Simulation summary

Crystal  Space group  System  Functional  Remark  Result  lab value
TaNb  Cmmm  (010) surface, 4.6 Å film  r²SCAN  -  workfunction 4.56 eV  -
O4 Ru1 Ti1  P-421m  neutral vacant O site (VO) (next to 1 Ru and 2 Ti), 24-atom cell, from the pure elements  GGA-PBEsol  -  ΔEf 3.15 eV  -
Ge1 Pd6 Si2 (10-10)  P-62m  5.7 Å film  GGA-PBEsol  -  γ_surf 1.75 J/m^2  -
C1 Hf2 N2 Ti1  P3m1  neutral vacant C site (VC), 24-atom cell  GGA-PBE  -  D(E) averaged from about 0.4 eV below to about 0.4 eV above EF 0.318 states/eV per atom  -
MgCd2Zn3O6  C2  -  GGA-PBE  -  average volume per atom 13.7 Å³ per atom  -
Co2NiSi6  Immm  (100) surface, 5.7 Å film  GGA-PBEsol  -  workfunction 4.80 eV  -
Al1 As6 Ga1 In4  P3m1  -  GGA-PBEsol  -  computed energy gap between occupied and unoccupied states 0.000 eV  -
FeB-type HfSi (001)  Pnma  7.8 Å film  revPBE  -  workfunction 3.92 eV  -
SnMoS4  P-6m2  neutral Sn interstitial, 24-atom cell, from the pure elements  GGA-PBE  doubtful: it includes the strain energy of another functional's geometry  ΔEf 0.96 eV  -
Al3 In2 P5  Cm  neutral vacant P site (VP) (site 4 of 5), 30-atom cell  GGA-PBE  -  computed largest energy gap near the Fermi level 0.650 eV; computed energy gap between occupied and unoccupied states 0.000 eV  -
Al8P7Sb  Cm  -  PBE+D3(BJ)  -  hole effective mass mh* harmonically averaged over directions 0.323 m₀  -
Sr3Fe2O5  Immm  -  GGA-PBEsol  -  average volume per atom 13.4 Å³ per atom  -
NbRu2Al  P4/mmm  (110) surface, 4.4 Å film  GGA-PBEsol  -  workfunction 4.44 eV  -
Ti2HfCN2  Immm  -  LDA  doubtful: it includes the strain energy of another functional's geometry  enthalpy of formation -1.75 eV per atom  -
Co1 Ir2 (100)  Immm  5.3 Å film  GGA-PBEsol  -  D(E) averaged from about 0.2 eV below to about 0.2 eV above EF 1.481 states/eV per atom; spin polarisation in the vicinity of the Fermi level -14.87 %; maximum spin magnetic moment on a single atom 1.691 Bohr magnetons  -
inverse spinel MgGa2O4  Imma  neutral Ga antisite on the Mg site (GaMg), 28-atom cell  GGA-PBEsol  -  mean outward NN displacement Δr around the defect -0.051 Å; maximum change in position of a host atom 0.060 Å  -
Ba1 Co1 Ni1 O5 Sr1  Pmmm  -  GGA-PBE  -  D(E) averaged from about 0.4 eV below to about 0.4 eV above EF 0.716 states/eV per atom; spin polarisation in the vicinity of the Fermi level -76.72 %; maximum spin magnetic moment on a single atom 2.391 Bohr magnetons  -
HfO2  Pca21  (100) surface, 7.9 Å film  LDA  doubtful: it includes the strain energy of another functional's geometry  γ_surf 1.90 J/m^2  -
C1 N2 Ti3  P-3m1  -  GGA-PBEsol  -  elastic stiffness c33 531.3 GPa; elastic stiffness c44 218.7 GPa; VRH Poisson's ratio 0.213; isotropic aggregate VP 10.23 km s⁻¹; transverse wave speed cT in a polycrystalline solid 6.182 km s⁻¹; Debye temperature from elastic constants 960.6 K  -
WC-type NbN (11-20)  P-6m2  7.3 Å film  GGA-PBEsol  -  γ_surf 3.21 J/m^2  -
Ga1 In1 S2  R3m  two-dimensional structure, 4 layers  HSE06@PBE  doubtful  IP 5.66 eV  -
In  -  (001)-cut slab, about 13 Å thick, with W for the outermost In  GGA-PBE  -  workfunction 4.41 eV  -
Mg1 O2 Zn1  P3m1  neutral Mg antisite on the Zn site (MgZn), 36-atom cell  HSE06@PBE  -  computed largest energy gap near the Fermi level 3.640 eV; computed energy gap between occupied and unoccupied states 3.640 eV  Mg1 O2 Zn1 (alloy, P63mc): band gap = 4.5 eV (film)
Ba1 Bi1 Li1  P-6m2  -  GGA-PBEsol  -  enthalpy of formation -0.82 eV per atom  -